Calculated properties

## ordered GaTe0.5Se0.5 (P3m1), P3m1 order with 33% unlike pairs
r²SCANh results
calculated band-gap energy: 1.08 eV
measured: GaTe0.5Se0.5 (alloy, monoclinic, C2/m): band gap = 1.8 eV (nanostructure, photoluminescence)

## C16H6S6 (C2/c), at 2 GPa
HSE06+D3(BJ) results
calculated smallest valence-to-conduction band gap at the same k-point: 2.257 eV
hole effective mass (harmonic mean over directions): 0.999 mₑ

## C13H6S12 (P-1), at 0.5 GPa
rVV10 results
electron band mass: 2.08 mₑ

## Y2SeO6 (I-42m), -3% biaxial strain in the (110) plane, other dimensions held
rMGGAC results
calculated band-gap energy: 4.74 eV

## diplatinum silicide (P-62m), +2.25% shear strain between [0001] and [1-100]
r²SCAN results
mean nearest-neighbour (NN) spacing: 2.413 Å
shortest center-to-vertex distance in the Pt coordination polyhedron: 2.366 Å
longest Pt–neighbour distance in the first coordination sphere: 2.892 Å

## CuIrSnSe4 (copper iridium tin selenide) (Imma)
optB88-vdW results
remark: doubtful: it includes the strain energy of another functional's geometry
ΔHf: -0.26 eV per atom

## C5H9Cl4Hg2NO2 (P1)
r²SCAN+D3(BJ) results
remark: doubtful
hole effective mass (harmonic mean over directions): 6.623 mₑ

## BaCaAl4O8 (barium calcium aluminum oxide) (Pm), -0.75% biaxial strain in the (100) plane
HSE06 results
longest Ca–neighbour distance in the first coordination sphere: 2.933 Å
εzz (z normal to the (100) plane): 0.407 %

## ZrNiAuSi2 (zirconium nickel gold silicide) (I-4m2)
GGA-PBEsol results
volume: 15.1 A^3/atom

## Fe5Co4Mn (P4/mmm)
MACE-MPA-0 (machine-learned potential) results
remark: without LO-TO splitting
top zone-centre optical mode: 253 cm⁻¹

## ordered Cd0.5Hg0.5S (Pna21), +0.75% biaxial strain in the (001) plane
r²SCAN+SOC results
electron band mass: 0.09 mₑ

## ScBN2 (R3m)
SCAN results
electron band mass: 1.38 mₑ

## Hf3Cr2In3 (Immm), spins ferromagnetic
HSE06 results
remark: doubtful: it includes the strain energy of another functional's geometry
ΔHf: 0.07 eV per atom

## UCo3 (R-3m), +1.5% biaxial strain in the (0001) plane
GGA-PBEsol results
volume: 12.9 A^3/atom

## Sr2Sc2O5 (strontium scandium oxide) (P4/mmm), -3% uniaxial strain along [100], other dimensions held
HSE06 results
remark: doubtful
hole effective mass (harmonic mean over directions): 1.103 mₑ

## Mo2Ru7Co3 intermetallic (Pm)
r²SCAN+rVV10 results
calculated band-gap energy: 0.00 eV

## MgYCu2 intermetallic (P63/mmc)
SevenNet-0 (machine-learned potential) results
K0: 75 GPa

## CrGa (Fd-3m), on the lattice of CrAl
r²SCAN results
calculated band-gap energy: 0.00 eV

## MgTa2S4 (magnesium tantalum sulfide) (Imm2), at 4 GPa
r²SCAN results
K0: 117 GPa

## LaSc2Si4 (Immm), -0.5% biaxial strain in the (001) plane
vdW-DF-C09 results
density of states within about 0.2 eV of the Fermi energy: 0.440 states/eV per atom

## Pd5Al intermetallic (Pmmn)
r²SCAN results
K0: 184 GPa

## LiLa2FeO6 (lithium lanthanum iron oxide) (R-3), -0.75% uniaxial strain along [0001]
PBEsol+DMFT results
remark: not the ground state
largest long-lived d-shell local moment in the paramagnetic state: 2.819 μ_B
instantaneous d-shell moment (maximum over sites): 3.087 μ_B

## alpha-silver antimony sulfide (C2/c), -2.4% biaxial strain in the (100) plane
r²SCAN results
calculated smallest valence-to-conduction band gap at the same k-point: 1.774 eV
measured: unstrained AgSbS2 (miargyrite, C2/c): band gap = 1.7 eV

## GaB4P5 (R3m)
AM05 results
density of states within about 0.2 eV of the Fermi energy: 0.086 states/eV per atom

## AuAg2InSn4 intermetallic (P-3m1)
SOGGA results
remark: doubtful: it includes the strain energy of another functional's geometry
ΔHf: -0.04 eV per atom

## Rh2ZnPtBi8 intermetallic (I4/mmm)
HSE06 results
ΔHf: -0.22 eV per atom

## ordered Hg0.75Zn0.25S (Amm2), Ima2 order
HSE06 results
crystallographic density Dx: 6.755 g cm⁻³
mean nearest-neighbour (NN) spacing: 2.462 Å
a: 4.092 Å
b: 8.207 Å
length of lattice vector c: 11.64 Å

## ScYO3 (scandium yttrium oxide) (R-3)
GGA-PBEsol results
static k value: 16.0
measured: ScYO3 (amorphous): static permittivity = 17 (film)

## RhCu3 intermetallic (I4/mmm), +1.2% shear strain between [100] and [001]
LDA results
calculated band-gap energy: 0.00 eV

## CsRbMgH4 (cesium rubidium magnesium hydride) (Cmcm)
r²SCAN results
polycrystalline shear wave velocity: 1.990 km s⁻¹
Debye characteristic temperature from elastic data: 247.8 K

## Hf4C3O (R-3m), on the lattice of Ti4C3O
vdW-DF-C09 results
density of states within about 0.2 eV of the Fermi energy: 0.241 states/eV per atom

## AlGaS2Se (Cmc21), +1.6% biaxial strain in the (010) plane, other dimensions held
rev-vdW-DF2 results
hole effective mass (harmonic mean over directions): 0.607 mₑ
ΔE vs. the undeformed cell: 4.995 meV per atom
average in-plane stress (tensile positive): 2.476 GPa